Within PET-OMat-S (machine-learned potential), InGa<sub>2</sub>NSb<sub>2</sub> (#8) is found to have a bulk modulus B<sub>0</sub> of 55 GPa. Within WC, Al<sub>2</sub>ZrTi (#99) is found to have a DOS within ~0.2 eV of E<sub>F</sub> of 0.895 states/eV per atom and a mean Fermi speed of 2.971 10⁵ m/s. Within hybrid DFT (HSE06), Rb2TiCl6 (P-3m1) is found to have a theoretical band gap of 3.44 eV. Within DFT (LDA), Zn<sub>2</sub>SnSiAs<sub>4</sub> (#121) (under 1 GPa) (remark: without LO-TO splitting) is found to have a highest Γ-point phonon frequency of 417 cm⁻¹. Within MS1, BaSrCu<sub>3</sub>O<sub>5</sub> (#38) (-3% biaxial strain in (001), no Poisson relaxation) is found to have a theoretical band gap of 0.00 eV. PtPN (P213) was studied in DFT (r2SCAN), where its V/N equals 12.3 Å3/atom. Within hybrid DFT (HSE06), Si<sub>2</sub>GeSn (#160) ((0001) plane strained biaxially by +2.4%) is found to have a theoretical band gap of 0.30 eV. AlBN<sub>2</sub> (#160) (under +1.5% shear between [1-100] and [0001]) was studied in evGW0@r2SCAN, where its theoretical band gap equals 4.33 eV. Within BLYP, CaLa<sub>2</sub>Ru (#166) is found to have a theoretical band gap of 0.00 eV. LaAuGa6 (P4/mmm) (+2% biaxial strain in the (100) plane) was studied in hybrid DFT (HSE06), where its DOS within ~0.2 eV of E<sub>F</sub> equals 0.193 states/eV per atom, its E<sub>strain</sub> equals 5.873 meV/atom and its ⟨σ<sub>∥</sub>⟩ (tension positive) equals 1.612 GPa. Ta<sub>3</sub>In (#123) was studied in hybrid DFT (HSE06) (remark: doubtful: it includes the strain energy of another functional's geometry), where its formation energy equals -0.03 eV/atom. Within EAM (force field), MgZrAg (#129) (remark: doubtful: it relaxed to a cell whose proportions differ from the given one's by over 8%) is found to have an elastic tensor component C<sub>44</sub> of 49.86 GPa, a Voigt-Reuss-Hill Poisson ratio ν<sub>VRH</sub> of 0.376, an isotropic aggregate V<sub>P</sub> of 3.979 km/s, a polycrystalline shear wave velocity of 1.773 km/s and a θ<sub>D</sub> from the mean sound velocity of 215.8 K. Within PET-OMat-S (machine-learned potential), ZrV<sub>5</sub> (#65) is found to have a V/N of 15.0 Å3/atom. Within hybrid DFT (HSE06), HfAuAl (#194) (with the lattice vectors of NbAuAl) is found to have a lowest zone-center optical phonon frequency (negative if imaginary) of 46.52 cm⁻¹. Within HSEsol, ZrNbV<sub>2</sub>Ge<sub>2</sub> (#99) is found to have a theoretical band gap of 0.00 eV. Zr<sub>2</sub>S<sub>2</sub>SeTe (#156) ((0001) plane strained biaxially by +1.5%) was studied in DFT (LDA), where its V/N equals 23.9 Å3/atom. K<sub>2</sub>GaF<sub>5</sub> (#123) (with the lattice vectors of K<sub>2</sub>AlF<sub>5</sub>) was studied in r2SCAN+D3(BJ)-ATM, where its static k value equals 5.0. Within hybrid DFT (HSE06), BaCaMg (#107) ((110) plane strained biaxially by -1%) (remark: without LO-TO splitting) is found to have a highest Γ-point phonon frequency of 183 cm⁻¹. cubic InP (#216) was studied in DFT (r2SCAN), where its Voigt-Reuss-Hill Poisson ratio ν<sub>VRH</sub> equals 0.284, its H<sub>V</sub> (empirical estimate) equals 5.240 GPa, its isotropic aggregate V<sub>P</sub> equals 4.943 km/s, its polycrystalline shear wave velocity equals 2.716 km/s and its θ<sub>D</sub> from the mean sound velocity equals 305.3 K. Measurements on it find a Poisson's ratio of 0.36, a Knoop hardness of 535 kgf/mm² (zincblende, 300 K), a longitudinal speed of sound of 4.99 km/s, a transverse speed of sound of 3.08 km/s and a Debye temperature of 420 K (cubic, 300 K). Within hybrid DFT (HSE06), SrCo<sub>2</sub>Sn<sub>2</sub> (#139) is found to have a V/N of 20.8 Å3/atom. CaAlSiN<sub>3</sub> (#4) was studied in hybrid DFT (HSE06), where its theoretical minimum direct band gap equals 4.782 eV. As measured, CaAlSiN3 (alloy, Cmc21) has a band gap of 5.0 eV. Ac<sub>2</sub>O<sub>2</sub>Se (#164) was studied in DFT (PBEsol), where its V/N equals 22.4 Å3/atom. Within rVV10, HfPbSe3Te (P3m1) (remark: without LO-TO splitting) is found to have a highest Γ-point phonon frequency of 181 cm⁻¹. In<sub>2</sub>SSe<sub>2</sub> (#12) was studied in PET-MAD-S 1.6 (machine-learned potential), where its V/N equals 25.4 Å3/atom.